Task: estimate the DFT (PBE) result for MnNiP (space group Pnma).
Answer: cell volume per atom 11.4 A^3/atom

Task: estimate the PET-OMat-S+D3(BJ) (machine-learned potential) result for Hf3SSe5 (space group Cm).
Answer: Voigt–Reuss–Hill shear modulus 28.11 GPa and polycrystalline Young's modulus (Hill) 68.06 GPa

Task: estimate the DFT-LDA result for a neutral Sb-on-S antisite (Sb_S) in ullmannite NiSbS (24-atom supercell).
Answer: D(E) averaged from about 0.4 eV below to about 0.4 eV above EF 0.448 states/eV per atom

Q: What does PBE+D3(BJ) give for ordered In0.5Ga0.5Te (space group P-6m2)?
A: The a is 4.199 Å, the unit cell dimension c is 16.92 Å, the ρ is 5.652 g/cm3, the mean NN distance is 2.694 Å and the mean separation ⟨d⟩ between gallium and its 4 closest neighbors is 2.647 Å.

Task: estimate the HSE06@PBE result for zincblende CdSe(1 1 0) surface (d_slab = 6.5 Å).
Answer: ionization energy 6.16 eV
When CdSe (wurtzite, P63mc) is measured, the ionisation energy is 6.62 eV ((110) face, photothreshold).

Task: estimate the HSE06 hybrid DFT result for CuAlTe2(1 1 0) surface (space group I-42d) (d_slab = 8.5 Å).
Answer: theoretical min. direct gap 2.000 eV
In the lab, bulk CuAlTe2 (I-42d) shows a band gap of 2.06 eV.

Q: What does DFT (PBEsol) give for a (010)-oriented film of Li2Ga (~9 Å thick, outermost Li replaced by Pd)?
A: The mean NN distance is 2.532 Å, the z_max − z_min of the atomic positions is 7.574 Å and the nearest-neighbor distance between a substituted site and the rest of the film is 2.468 Å.

Q: What does DFT-LDA give for a neutral Sn vacancy defect (Vac_Sn) (site 2 of 2) in HfSn2GeO8 (space group Cmm2) (24-atom supercell)?
A: The net magnetic moment of the simulation cell (spin only) is 3.927 μB and the largest on-site spin moment is 0.564 μB.

Task: estimate the DFT (PBEsol) result for HfVO4 (space group I-4m2).
Answer: largest on-site spin moment 0.807 μB

Q: What does PBE+D4 give for CsCl-type KI(1 1 0) surface (d_slab = 15.4 Å) (remark: doubtful: it includes the strain energy of another functional's geometry)?
A: The E_surf is 0.19 J m⁻².
In experiments on KI (Fm-3m), the surface energy is 0.139 J/m² ((001) face, extrapolated to 0 K, cleavage or contact angle).

Task: estimate the DFT (PBE) result for HfSnSi2O8 (space group I-4m2).
Answer: effective mass of electrons 0.43 m_0

Task: estimate the DFT (PBE) result for Hf3O8(0 1 0) surface (space group Cmmm) (d_slab = 11.2 Å).
Answer: workfunction 6.81 eV

Q: What does PET-OMat-S (machine-learned potential) give for a sheet of Bi2Sb2Te3Se3?
A: The enthalpy of mixing from the two-dimensional end members BiSbTe3 and BiSbSe3 of the same structure type is 12.29 meV/atom.

Q: What does DFT-LDA give for a 2D slab of MoAsF (space group R3m) (thickness 1 layer)?
A: The cleaving energy is 0.15 J m⁻².

Task: estimate the r2SCAN meta-GGA result for monoclinic HfO2(0 1 0) surface (space group P2_1/c) (d_slab = 5.2 Å).
Answer: theoretical min. direct gap 2.405 eV
As measured, bulk HfO2 (monoclinic, P21/c) has a smallest direct gap of 5.61 eV (powder, 300 K, diffuse reflectance).

Q: What does DFT-LDA give for IrRu3 (space group Imm2) (remark: doubtful: it includes the strain energy of another functional's geometry)?
A: The enthalpy of mixing ΔH_mix with respect to pure P63/mmc ruthenium and P63/mmc iridium is -62.81 meV/atom.